Computed values

compound & space group & case & method & remark & result & lab value \\
\hline
α-CdSO4 & - & - & HSE06 & - & computed energy gap 5.3 eV & - \\
Nb$_{3}$C & Pmmn, #59 & - & r²SCAN, quasi-harmonic to first order & - & r2SCAN-calculated average linear thermal expansivity at T = 300 K 5.1 ppm/K; average linear thermal expansion coefficient from 300 to 1000 K calculated with r2SCAN 5.7 ppm/K; average Grüneisen parameter at 300 K (r2SCAN) 1.36; (∂P/∂T)_V at 300 K (r2SCAN) 3.08 MPa/K & - \\
Ge$_{2}$MoO$_{6}$ & C2/c, #15 & - & r²SCAN+U & - & mean atomic volume 13 Å³ per atom & - \\
BiErO$_{3}$ & R3c, #161 & (11-23)-oriented surface & r2SCAN & perhaps lowered by a distortion & surface energy 1.0 J m⁻² & - \\
CuSrSeF & P4/nmm, #129 & - & HSE06 & - & computed E$_{g}$^dir 2.49 eV; computed SOC-corrected band gap 2.41 eV & CuSrSeF (P4/nmm): band gap = 2.8 eV (film, UV-vis-NIR optical transmission), optical gap = 2.8 eV (at an unstated temperature, by optical transmission, on a film) \\
Nb$_{6}$TaSb & Pm-3, #200 & - & PBEsol & - & formation energy per atom -0.2 eV atom⁻¹ & - \\
SiP$_{2}$O$_{7}$ & P6$_{3}$/m, #176 & - & r²SCAN+rVV10 & - & ρ 2.94 g/cc; decomposition energy ΔE$_{d}$ (compound minus competing phases) 13 meV atom⁻¹; cohesive energy of the solid 5.70 eV atom⁻¹ & SiP2O7 (AIII, monoclinic, P21/c): density = 3.046 g/cm³ (single crystal, X-ray density, X-ray diffraction) \\
chalcopyrite Ga$_{2}$SbAs & - & - & r²SCAN+rVV10 & - & mean atomic volume 25 Å³ per atom & - \\
InSc$_{3}$S$_{6}$ & R3, #146 & (0001)-oriented surface & r2SCAN & - & surface energy 0.3 J m⁻² & - \\
La$_{2}$C$_{3}$N$_{6}$ & C2/m, #12 & - & HSE06 & - & computed E$_{g}$^dir 3.83 eV & - \\
Cu$_{2}$MgGe$_{2}$ & I4/mmm, #139 & - & r2SCAN & - & modulus of rigidity (G) 19 GPa; Young's modulus 54 GPa & - \\
Sn$_{3}$PdSr & I4mm, #107 & (112)-oriented surface & r2SCAN & - & ΔE_H* (r2SCAN) 0.096 eV; r2SCAN-calculated adsorption energy E$_{ads}$ for CO -0.87 eV; difference in adsorption energy (H minus CO) at the r2SCAN level 0.96 eV & - \\
α-KNO$_{3}$ & - & - & HSE06 & - & computed E$_{g}$^dir 4.96 eV & - \\
GaZnPS & R3m, #160 & (11-20)-oriented surface & r2SCAN & - & surface energy 0.7 J m⁻² & - \\
PdTl2 & I4/mcm & - & r2SCAN & - & mean atomic volume 23 Å³ per atom & volume = 21.58 Å³/atom (diffraction) \\
Ac5Pd2O12 & C2/m & - & r2SCAN & - & ρ 8.07 g/cc; decomposition energy ΔE$_{d}$ (compound minus competing phases) 12 meV atom⁻¹; cohesive energy of the solid 5.73 eV atom⁻¹; Fermi-level density of states 0.39 per eV per atom & - \\
Ag7AuAl8O16 & P-6m2 & carriers: electrons & HSE06 with spin-orbit coupling where it matters, at 300 K & - & n-type DOS effective mass m$_{d}$* at the HSE06 level 0.79 m₀ & - \\
α-Na2PtO3 & C2/c & (001) surface & r2SCAN & - & surface energy 1.1 J m⁻² & - \\
MgCu$_{2}$O$_{4}$ & I4$_{1}$/amd, #141 & (001)-oriented surface & r2SCAN & may be polar & surface energy 0.9 J m⁻² & - \\
Hg2Al(BC4N4)3(CN)4 & P3m1 & - & HSE06+D3 & - & computed energy gap 6.2 eV & - \\
ScSbS$_{3}$ & Pnma, #62 & (001)-oriented surface & r²SCAN+rVV10 & - & IE (semilocal DFT) 6.08 eV; semilocal EA 4.44 eV & - \\
Ga$_{3}$Ti$_{5}$O & P6$_{3}$/mcm, #193 & - & r2SCAN & - & computed energy gap 0.0 eV & - \\
Zn$_{2}$Ge$_{2}$SbP$_{3}$ & C2, #5 & neutral Zn monovacancy & r²SCAN+rVV10 & - & net moment change per monovacancy (ΔM$_{vac}$) 0.69 Bohr magnetons & - \\
InAu$_{3}$Rb$_{3}$ & C2/m, #12 & - & r2SCAN & - & computed energy gap 0.0 eV & - \\
Ni$_{2}$Sc$_{3}$ & P4/mbm, #127 & (210)-oriented surface, without spin polarization & r2SCAN & - & electron work function 3.1 eV & - \\
Rh2GaAl & Fm-3m & - & r2SCAN & - & elongation of the equilibrium morphology 1; Wulff shape flatness 1; mean surface energy of the equilibrium morphology 1.642 J m⁻²; formation energy of a 5 nm nanoparticle -0.765 eV atom⁻¹; degree of sphericity of the equilibrium crystal habit 0.91 & - \\
Mg$_{2}$PN$_{3}$ & Cc, #9 & - & HSE06 & - & computed energy gap 4.8 eV & Mg2PN3 (Cmc21): band gap = 5.3 eV (powder, N K-edge X-ray emission and absorption spectroscopy) \\
ZnLaCa$_{2}$ & C2/m, #12 & - & r²SCAN+rVV10 & the magnetic order is undecided & net magnetization 0.1 μ_B/atom & - \\
TlSbP$_{2}$Se$_{6}$ & P2$_{1}$, #4 & - & HSE06 & - & computed energy gap 2.1 eV & band gap = 1.68 eV (powder, diffuse reflectance) \\
LaMg6Zn2 & P4/mmm & (112) surface & RPBE & - & E$_{ads}$(H) from RPBE -0.31 eV & - \\
TeSeO$_{4}$ & Cc, #9 & - & r²SCAN+rVV10 & - & formation energy per atom -0.9 eV atom⁻¹ & - \\
Mg$_{2}$SnSiS$_{6}$O$_{24}$ & R3, #146 & - & r²SCANh & - & mean atomic volume 12 Å³ per atom & - \\